First-principles data

DFT-PBEsol gives Heusler InPd<sub>2</sub>Y a cell volume per atom of 18.7 Å³/atom.
DFT-PBE gives L12 Pt3In (space group Pm-3m) (-0.5% biaxial strain in the (001) plane) a mean density of states in a window of roughly ±0.2 eV centred on E<sub>F</sub> of 0.732 states/eV per atom and a ⟨v<sub>F</sub>⟩ of 4.010 10⁵ m/s.
DFT-PBEsol gives Zn<sub>5</sub>Sr (space group P6/mmm) (in the LaZn<sub>5</sub> lattice) an intrinsic resistivity at 300 K of 13.5 micro-ohm cm.
DFT (LDA) predicts that antifluorite Rb<sub>2</sub>S (space group Fm-3m) (at 4 GPa) has a theoretical band gap of 2.17 eV.
PET-OMat-S (machine-learned potential) predicts that Al<sub>3</sub>NiAgIr (space group P4mm) has a cell volume per atom of 14.1 Å³/atom.
DFT-PBEsol gives GaBP<sub>2</sub> (space group P-4m2) ((001) in-plane biaxial strain of +3%) an elastic stiffness constant C<sub>33</sub> of 190.6 GPa, an elastic stiffness constant C<sub>44</sub> of 96.01 GPa, an energy difference ΔE with respect to the unstrained lattice of 18.05 meV atom⁻¹, a mean in-plane stress (negative in compression) of 5.982 GPa, a Voigt-Reuss-Hill Poisson ratio ν<sub>VRH</sub> of 0.188 and a longitudinal sound velocity v<sub>l</sub> (polycrystalline) of 7.457 km s⁻¹.
In the lab, unstrained NaNCO (R3m) shows a volume of 13.93 Å³/atom (diffraction). vdW-DF gives NaNCO (space group R3m) (+2% biaxial strain in the (11-20) plane) a cell volume per atom of 15.2 Å³/atom.
Experiment gives ScF3 (Pm-3m) a volume of 16.15 Å³/atom (300 K, diffraction). AM05 gives ScF3 (space group Pm-3m) a cell volume per atom of 16.5 Å³/atom.